How well do first-principles methods describe C6H6As2Cl4N2 (P-1)?

Volume. Calculations give 14.49 Å³/atom with r²SCAN+rVV10. Experiment gives 15.34 Å³/atom (293 K, diffraction).